Simulation summary

crystal  symmetry  method  result  experiment
tetragonal BeP2O6  No. 122  r2SCAN meta-GGA  mean atomic volume 12.2 A^3/atom  BeP2O6 (P21/c): volume = 11.51 Å³/atom (diffraction)
monoclinic Ag3VO4  No. 15  HSE06 hybrid DFT  calculated minimum direct energy gap 2.73 eV  -